Task: estimate the r²SCAN result for the (11-20) surface of AgTaO3 (space group R-3c) (5.5 Å film) (remark: doubtful: it includes the strain energy of another functional's geometry).
Answer: surface energy γ 0.82 J/m²

Q: What does EAM (force field) give for Au4Cu (space group No. 166)?
A: The volume per atom is 15.7 Å³/atom.

Q: What does LDA give for face-centered cubic palladium?
A: The DOS within ~0.2 eV of EF is 2.265 states/eV per atom and the mean magnitude of the group velocity on the Fermi surface is 2.822 10⁵ m/s.

Task: estimate the GGA-PBEsol result for the (11-20) surface plane of ZrMoN2 (space group No. 187) (d_slab = 4.4 Å).
Answer: work function Φ 3.67 eV

Task: estimate the GGA-PBE result for a Si(Sn)⁰ center in SnSi3Ge4 (space group No. 38) (32-atom supercell at -2% equibiaxial strain parallel to (001), pure elements as reservoirs).
Answer: formation energy E_f -0.49 eV

Task: estimate the GGA-PBEsol result for a Mg(Li) center in NiCu2Li (space group No. 123) (substituted fraction x = 1/8).
Answer: DOS within ~0.4 eV of EF 0.431 states/eV per atom

Task: estimate the PBE+U result for KLaTi2O6 (space group Fm-3m).
Answer: average electron effective mass 0.67 m_0

Q: What does GGA-PBEsol give for the (0001) surface of SiSn (space group P-6m2) (20.9 Å film, hydrogen-capped)?
A: The CBM depth below vacuum is 4.12 eV.

Q: What does GGA-PBE give for a 2D form of SnBiSbTe4 (space group No. 160) (layer count 2)?
A: The calculated min. direct gap is 0.442 eV.

Task: estimate the r2SCAN+D3(BJ) result for In2TeSe (space group No. 8).
Answer: average electron effective mass 0.11 m_0

Q: What does PBEsol+D3(BJ) give for a neutral Ga-on-P antisite (site 3 of 6) in Ga5BP6 (space group P3m1) (36-atom cell, from the pure elements) (remark: doubtful)?
A: The formation energy E_f is 2.32 eV.

Task: estimate the GGA-PBEsol result for In2AsSb (space group P3m1).
Answer: unit cell dimension a 4.449 Å, lattice constant c 7.325 Å, crystal density 5.637 g cm⁻³, average distance from each atom to its closest neighbor 2.689 Å and mean interatomic distance between arsenic and its 4 nearest neighbouring atoms 2.680 Å

Q: What does GGA-PBE give for the (10-10) surface plane of InGaS3 (space group No. 155) (d_slab = 5.5 Å)?
A: The calculated band gap Eg is 1.99 eV.
As measured, bulk InGaS3 (P61) has a band gap of 2.73 eV (imaging spectroscopic ellipsometry).

Q: What does LDA (VWN) give for ScGeSbTe4 (space group No. 160)?
A: The DOS within ~0.4 eV of EF is 0.157 states/eV per atom.

Q: What does r2SCAN+rVV10 give for SnSeS (space group P2/m)?
A: The volume per atom is 24.8 Å³/atom.

Task: estimate the r²SCAN result for ScAl2InO6 (space group Cm).
Answer: formation enthalpy -2.98 eV per atom

Q: What does LDA give for SnSiGe2O8 (space group P-1)?
A: The average electron effective mass is 0.25 m_0.

Task: estimate the GGA-PBEsol result for the (010) surface of HgP4 (space group P21/c) (10.4 Å film).
Answer: calculated band gap Eg 0.48 eV

Q: What does GGA-PBE give for HfZrO4 (space group P21/m)?
A: The calculated min. direct gap is 4.352 eV.

Task: estimate the r²SCAN result for a C(N) center (site 2 of 8) in SnGe2Si3N8 (space group No. 6) (12.5% C-doped).
Answer: calculated energy gap between occupied and unoccupied states 0.000 eV

Q: What does rSCAN give for a neutral H interstitial in H2MnO2 (space group C2/m) (30-atom cell) (remark: doubtful)?
A: The net spin magnetization integrated over the cell is 0.044 μ_B and the largest on-site spin moment is 4.552 μ_B.

Q: What does GGA-PBEsol give for the (11-20) surface of Ge5Si2C (space group P3m1) (9.4 Å film)?
A: The surface energy γ is 0.39 J/m².

Task: estimate the HSE06@PBE result for a sheet of GaSBr (space group Pmmn) (1 layer).
Answer: calculated min. direct gap 2.392 eV

Task: estimate the revPBE result for the (0001) surface plane of hcp zinc (d_slab = 7.0 Å) (remark: doubtful: the k-mesh, or the interpolation on it, may be too coarse).
Answer: DOS within ~0.2 eV of EF 0.255 states/eV per atom